Within r²SCAN+D3(BJ), MgCuZn$_2$Se$_4$ (100) (I$\bar{4}$2m) (8.4-Å-thick slab) (remark: doubtful: it includes the strain energy of another functional's geometry) is found to have a surface energy of 1.06 J/m².
Within DFT (PBEsol), neutral V$_{\mathrm{Sc}}$ in LaScAl$_2$ (Fm$\bar{3}$m) (supercell size: 32 atoms) is found to have a density of states within about 0.4 eV of the Fermi level of 0.554 states/eV per atom.
Within r²SCAN+rVV10, Al$_{\mathrm{Zn}}$ (site 1 of 3) in Cd$_3$HgZn$_3$Te$_7$ (R3m) (sublattice concentration 1/9) (remark: doubtful: it includes the strain energy of another functional's geometry) is found to have a substitution energy of 1.02 eV.
Mn$_2$Al$_3$Si$_2$ (010) (Cm) (4.5-Å-thick slab) was studied in DFT (PBEsol) (remark: doubtful: the cells may differ in a second way, such as a distortion that only some of them made, so their differences needn't come from the stated change), where its surface energy equals 2.01 J/m².
Within optB88-vdW, neutral Zr$_{\mathrm{Ru}}$ in ZrRuIrAl (F$\bar{4}$3m) (32-site supercell, all Δμ = 0 relative to the elemental phases) (remark: doubtful: it includes the strain energy of another functional's geometry) is found to have a defect formation energy of 2.62 eV.
Within rev-vdW-DF2, Br substituting for P (next to 3 Hf and 3 Zr) in HfZr3Sb2P2 (P3m1) (1 in 8) is found to have a density of states within about 0.4 eV of the Fermi level of 0.305 states/eV per atom.
Within r2SCAN meta-GGA, Ta$_3$Ir (Pm$\bar{3}$n) is found to have a computed band gap of 0.00 eV. Experiment gives Ta3Ir (Pm-3n) a band gap of 0 eV (A15, a metal, no gap).
Within DFT (PBEsol), Mo$_{\mathrm{Ni}}$ in delta-Al$_3$Ni$_2$ (sublattice concentration 1/12) is found to have a substitution energy of 3.06 eV.
Within HISS, Y$_4$ScAu$_5$ (110) (P4/mmm) (7.4-Å-thick slab) is found to have a density of states within about 0.2 eV of the Fermi level of 0.696 states/eV per atom.
Within r2SCAN meta-GGA, SbAlO$_3$ (R3m) is found to have a volume of 11.3 Å³ per atom.
Ni substituting for Nb in fergusonite YNbO4 (C2/c) (1 in 4) was studied in HSE06 hybrid DFT, where its computed widest gap near the Fermi level equals 1.881 eV, its computed gap between filled and empty levels equals 0.756 eV, its net spin moment of the cell equals 1 μB and its largest spin moment on one atom equals 0.342 μB. Measurements on undoped YNbO4 (C2/c) find a band gap of 4.1 eV (powder, absorption edge and luminescence excitation).
Within r2SCAN meta-GGA, Ge$_{\mathrm{Pd}}$ in MoSi2-type Ti$_2$Pd (I4/mmm) (sublattice concentration 1/9) is found to have a substitution energy of 0.27 eV.
Within HSE06 hybrid DFT, Ca$_3$IrIn$_3$Ge$_2$ (10$\bar{1}$0) (P$\bar{6}$2m) (19.0-Å-thick slab) is found to have a density of states within about 0.2 eV of the Fermi level of 0.491 states/eV per atom.
HoAgTe$_2$ (P$\bar{4}$2$_1$m) was studied in DFT (PBEsol), where its density of states within about 0.2 eV of the Fermi level equals 1.237 states/eV per atom, its spin polarisation near the Fermi level equals -84.44 % and its largest spin moment on one atom equals 3.668 μB.
V (Im-3m) was studied in TM, where its density of states within about 0.2 eV of the Fermi level equals 1.771 states/eV per atom and its mean Fermi velocity equals 3.944 10⁵ m/s.
Neutral V$_{\mathrm{K}}$ in KCu$_2$BiCl$_6$ (R$\bar{3}$) (40-site supercell, all Δμ = 0 relative to the elemental phases) was studied in r²SCAN+D4 (remark: doubtful: it includes the strain energy of another functional's geometry), where its defect formation energy equals 3.84 eV.
Within r2SCAN meta-GGA, Sn$_{\mathrm{Sb}}$ (10-fold site) in RbKAuSb (Amm2) (sublattice concentration 1/8) is found to have a net spin moment of the cell of 1 μB and a largest spin moment on one atom of 0.174 μB.
Within DFT-LDA, neutral V$_{\mathrm{Ga}}$ (site 2 of 5) in Ga$_5$AlN$_5$As (P3m1) (supercell size: 48 atoms) (remark: doubtful) is found to have a net spin moment of the cell of 0.049 μB and a largest spin moment on one atom of 0.005 μB.
Within HSE06 hybrid DFT, Cd$_4$ZnSe$_4$S (P1) is found to have an energy of formation of -0.77 eV per atom.
Within HSE06 hybrid DFT, SrBiAsS$_6$ (P312) (remark: doubtful: the cell and its end members may not have kept one structure) is found to have an energy of mixing from SrBi2S6 and SrAs2S6 in the P-31m structure of 17.03 meV/atom.
hexagonal hafnium diboride (10$\bar{1}$1) (19.2-Å-thick slab) was studied in r²SCAN+SOC, where its work function equals 4.29 eV. As measured, HfB2 (P6/mmm) has a work function of 3.83 eV.
Within HSE06 hybrid DFT, In$_{10}$N$_2$As$_5$PSb$_2$ (Pm) is found to have a density of states within about 0.4 eV of the Fermi level of 0.061 states/eV per atom.
Neutral V$_{\mathrm{Sc}}$ (next to 3 Al, 7 Ga and 3 Pt) in Sc$_2$Pt$_2$Ga$_3$Al (Cm) (32-site supercell, all Δμ = 0 relative to the elemental phases) was studied in PET-OMat-S (machine-learned potential), where its defect formation energy equals 2.82 eV.
Ti$_4$MnSe$_8$ (R$\bar{3}$m) was studied in DFT-LDA, where its largest spin moment on one atom equals 4.469 μB.
GaSn$_2$Sb (110) (I$\bar{4}$2d) (11.2-Å-thick slab) was studied in optB88-vdW (remark: doubtful: it includes the strain energy of another functional's geometry), where its surface energy equals 0.58 J/m².
HfTaC$_2$ (R$\bar{3}$m) was studied in DFT-LDA, where its density of states within about 0.4 eV of the Fermi level equals 0.272 states/eV per atom.
Within PET-OMAD-S (machine-learned potential), VMo$_3$N$_4$ (P$\bar{6}$m2) is found to have an energy of formation of -0.77 eV per atom.
P substituting for N (site 1 of 4) in GaAl2N3 (C2/m) (1 in 18) was studied in r2SCAN meta-GGA, where its lattice constant a equals 12.86 Å, its lattice constant b equals 2.948 Å, its lattice constant c equals 5.895 Å, its mean distance from the doped site to its 6 nearest neighbours equals 2.248 Å and its change in volume per atom equals 5.084 %.
Within r2SCAN meta-GGA, VAlF$_5$ (001) (Immm) (11.3-Å-thick slab) is found to have an ionization potential of 5.93 eV.
Ag$_{\mathrm{Pt}}$ in Ir$_2$Pt (P$\bar{3}$m1) (sublattice concentration 1/9) was studied in DFT (PBEsol), where its substitution energy equals 0.72 eV.
Within r2SCAN meta-GGA, a (100) film of Ru$_3$CoAl$_4$ (≈8-Å-thick layer, film plane {110} in the underlying cubic frame, outermost Al exchanged for Cu) (remark: doubtful) is found to have a net moment of 0.44 μB per atom.
Hf$_3$ZrC$_2$Sn$_2$ (11$\bar{2}$0) (P3m1) (8.3-Å-thick slab) was studied in r2SCAN meta-GGA, where its mean distance to the nearest neighbour equals 2.396 Å, its distance between the film's outermost nuclei equals 6.780 Å and its shortest distance between two atoms equals 2.145 Å.